DFT results

Within PBEsol, matlockite-type BaFI(1 0 0) (space group #129) (11.5 Å film) is found to have a conduction band minimum below the vacuum level of 1.49 eV. Within PBEsol, monoclinic C5Hf4Zr(1 0 0) (space group #12) (18.9 Å film) is found to have an average DOS within approximately ±0.2 eV of the Fermi level of 0.322 states/eV per atom. monoclinic Ga2O3(1 0 0) (17.9 Å film) was studied in PBE0@PBE, where its conduction band minimum below the vacuum level equals 4.04 eV. In the lab, it shows an electron affinity of 4 eV (single crystal, (100) face, photoemission spectroscopy). A sheet of Pb2SSe was studied in PBE, where its calculated bandgap energy equals 1.96 eV. The point defect S(N) in rhombohedral AsGa2N (space group #160) (14.3% S) was studied in AM05, where its average DOS within approximately ±0.4 eV of the Fermi level equals 0.179 states/eV per atom. The point defect Vac(Nb)⁰ (5-fold site) in monoclinic CN3Nb3SiZr2 (space group #8) (30-atom cell) was studied in PBEsol, where its average DOS within approximately ±0.4 eV of the Fermi level equals 0.372 states/eV per atom. monoclinic CoNiSi4 (space group #12) was studied in PBEsol, where its average DOS within approximately ±0.4 eV of the Fermi level equals 0.182 states/eV per atom. orthorhombic GeMoSi7W3 (space group #25) was studied in r²SCAN, where its average DOS within approximately ±0.4 eV of the Fermi level equals 0.112 states/eV per atom. The (110) surface of MgTiCu2 (space group P4/mmm) (8.8 Å film) was studied in PET-OMat-S (machine-learned potential), where its surface energy equals 1.36 J/m². The point defect Sn(Ga) (site 5 of 8) in monoclinic As7Ga8P (space group #6) (12.5% Sn) was studied in PBE, where its calculated electronic gap between occupied and empty levels equals 0.000 eV. Within PBE, a sheet of BrCrS is found to have a largest local spin magnetic moment μ_spin of 2.728 Bohr magnetons. tetragonal O2Si(1 1 0) (space group #82) (18.5 Å film) was studied in LDA, where its valence band maximum below the vacuum level equals 8.07 eV. When O2Si (amorphous) is measured, the ionisation energy is 9.4 eV. Within PBEsol, monoclinic As4Fe(0 0 1) (space group #15) (14.8 Å film) (remark: doubtful) is found to have a surface energy of 0.71 J/m². Within PBE, a (100) film of Ni3Pd2 (about 7 Å thick ({211} on the underlying cubic axes), with Au for the outermost Pd) is found to have a magnetic moment per atom of 0.49 μB/atom. Within PBEsol, the point defect Vac(Cl)⁰ in rock-salt ClCs (32-atom cell) is found to have a largest local spin magnetic moment μ_spin of 0.012 Bohr magnetons. rhombohedral AlGa2O6Sc (space group #146) was studied in PBE, where its average electron effective mass equals 0.36 m_e. trigonal PtSeTe (space group #156) was studied in PBEsol, where its a-axis lattice constant equals 3.912 Å, its lattice parameter c equals 4.915 Å, its mass density equals 10.24 g/cm3, its mean nearest-neighbour (NN) spacing equals 2.599 Å and its minimum distance between any two atoms equals 2.577 Å. cubic Al3Ir(1 1 1) (space group #221) (13.3 Å film) was studied in PBE (remark: doubtful: the k-mesh, or the interpolation on it, may be too coarse), where its average DOS within approximately ±0.2 eV of the Fermi level equals 0.295 states/eV per atom. Within MACE-MPA-0 (machine-learned potential), the point defect Vac(Si)⁰ (site 1 of 2) in orthorhombic GeO8Si2Sn (space group #35) (24-atom cell, from the pure elements) is found to have a formation enthalpy of 12.61 eV. Nb(0 0 1) (4.9 Å film) was studied in PBE, where its work function φ equals 3.65 eV. When the (001) surface of Nb (Im-3m) is measured, the work function is 4.02 eV (bcc, single crystal, (001) face). Within PBEsol, the (100) surface of GeSiO4 (space group P-421m) (4.3 Å film) is found to have a mean nearest-neighbour (NN) spacing of 1.743 Å, a separation of the film's two opposite outermost atomic planes of 4.026 Å and a minimum distance between any two atoms of 1.705 Å. Within r²SCAN, the point defect As(P) (site 4 of 4) in trigonal Ga3P2Sb (space group #156) (1 in 12) (remark: doubtful) is found to have a calculated electronic gap between occupied and empty levels of 0.074 eV. trigonal AlAsInSb(11-20) (space group #156) (6.6 Å film) was studied in PBEsol0, where its valence band maximum below the vacuum level equals 5.87 eV. Within rev-vdW-DF2, a sheet of orthorhombic BN (space group #42) (3 layers) is found to have an average electron effective mass of 0.43 m_e.